Calculated properties

GaInN₂ in Cm by DFT-LDA → calculated energy band gap 0.61 eV [expt.: In0.5Ga0.5N (alloy, wurtzite, P63mc): band gap 1.75 eV (film, 295 K, optical absorption)]
ScGe2SbTe5 in P3m1 by DFT-LDA → calculated energy band gap 0.26 eV
Sb₂S₂Te in I4/mmm, at 3 gigapascals by revPBE → calculated energy band gap 0.00 eV
h-boron nitride in P6₃/mmc, +2.4% uniaxial deformation along [11-20], cell otherwise fixed by HSE06@PBE → calculated energy band gap 4.65 eV [expt.: unstrained BN (hexagonal (α-BN), P63/mmc): band gap 6.0 eV (approximate)]
ZrW₂TiSi₄ in Pm, (001) in-plane biaxial strain of -0.75% by DFT (PBEsol) → calculated energy band gap 0.00 eV
TaNbO₅ in P2₁/m by GLLB-SC → calculated energy band gap 4.39 eV
HfZr₂TiO₈ in C222 by HSE06 hybrid DFT → calculated energy band gap 4.58 eV
KMgLuN₂ in P-4m2, at 3 gigapascals by DFT (PBE) → calculated energy band gap 1.26 eV
PtSbSe3 in C2/m, on the lattice of PtSbTe3 by vdW-DF2 → calculated energy band gap 0.00 eV
rutile hafnium dioxide by HSE06@PBE → calculated energy band gap 5.85 eV [expt.: HfO2 (phase not stated): band gap 5.8 eV (approximate value)]
SnSi₅C₆ in C2, at 20 gigapascals by GW (G0W0 from PBE) → calculated energy band gap 2.19 eV
Li₂TaNbO₆ in R3, ordered R3 structure with 23% unlike-atom pairs by HSE06@PBE → calculated energy band gap 4.00 eV